Crystal, Symmetry, Case, Theory, Remark, Result, observed
RbCO3, R-3c, -2.4% biaxial strain in the (11-20) plane, PBEsol, -, volume 19.5 Å³ per atom, unstrained RbCO3 (P21/c): volume = 15.37 Å³/atom (diffraction)
Cs4TlCl5, I4, -, HSE06, -, computed band gap 5.26 eV, -
ScRhAu4, C2/m, -, PBEsol, -, resistivity at 300 K 21.1 μΩ cm, -
gamma′-Ni3Al, -, +0.8% biaxial strain parallel to (001), HSE06, -, lowest optical phonon at the zone centre (negative if imaginary) 210.9 cm⁻¹, -
PNO2F6, C2/m, -, SevenNet-0+D3(BJ) (machine-learned potential), without LO-TO splitting, top optical phonon 2414 cm⁻¹, -
ordered InSb0.5P0.5, P-4m2, -, r2SCAN, -, energy of formation -0.25 eV per atom, -
AgCuAl3, I4mm, -, PBEsol, -, lowest optical phonon at the zone centre (negative if imaginary) 47.81 cm⁻¹, -
Na2CdSnBr6, R3, -, PET-MAD-S 1.6 (machine-learned potential), -, bulk modulus 24 GPa, -
Ba2CdF6, Immm, -, r²SCAN+rVV10, -, volume 17.1 Å³ per atom, -
Pb2MgSn3Se6, C2/m, -, MACE-MPA-0 (machine-learned potential), without LO-TO splitting, top optical phonon 235 cm⁻¹, -
ordered W0.5Mo0.5Pt, Pmmm, -, HISS, -, bulk modulus 335 GPa, -
GaAl3BP5, R3m, +1% biaxial strain parallel to (0001), PBEsol, doubtful, mean electronic relative permittivity 9.527; long-wavelength refractive index (mean over directions) 3.087, -